[r2SCAN+rVV10] spinel CoCr2O4 in Fd-3m: V/N = 10.2 Å3/atom; vs experiment: volume 10.34 Å³/atom (diffraction)